{"compound": "Cs₂NaInBi₂", "space_group": "Ibam", "method": "GGA-PBE", "V/N [Å³ per atom]": 43.2}
{"compound": "ordered LiMg₀.₅Zn₀.₅As", "space_group": "I-42d", "method": "r²SCAN", "V/N [Å³ per atom]": 18.4}
{"compound": "NbRu₃B", "space_group": "Pm-3m", "method": "GGA-PBE", "V/N [Å³ per atom]": 13.5}
{"compound": "Bi₄TeS₂", "space_group": "R3m", "method": "r²SCAN", "V/N [Å³ per atom]": 31.6}
{"compound": "ZrMnFeIr₅", "space_group": "I4mm", "method": "r²SCAN", "V/N [Å³ per atom]": 14.5}
{"compound": "Li₂Si₂O₅", "space_group": "C2/c", "experiment": "Li2Si2O5 (Ccc2): volume 11.23 Å³/atom (293 K, diffraction)", "method": "r²SCAN", "V/N [Å³ per atom]": 10.9}
{"compound": "Na3PaF8", "space_group": "I4/mmm", "experiment": "volume 13.79 Å³/atom (diffraction)", "method": "r²SCAN", "V/N [Å³ per atom]": 13.3}
{"compound": "V₄W₃Os₅", "space_group": "P4/mmm", "method": "r²SCAN", "V/N [Å³ per atom]": 14.3}
{"compound": "LuZr₄Ga₃", "space_group": "Cmcm", "method": "r²SCAN", "V/N [Å³ per atom]": 21.0}
{"compound": "NaLi₂Mg₂H₇", "space_group": "I4/mmm", "method": "r²SCAN", "V/N [Å³ per atom]": 10.2}
{"compound": "Mo₂ReO₆", "space_group": "P4₂/mnm", "method": "r²SCAN", "V/N [Å³ per atom]": 10.8}
{"compound": "FeSi-type RhSi", "experiment": "RhSi (P21/c): volume 13.04 Å³/atom (diffraction)", "method": "GGA-PBE", "V/N [Å³ per atom]": 13.1}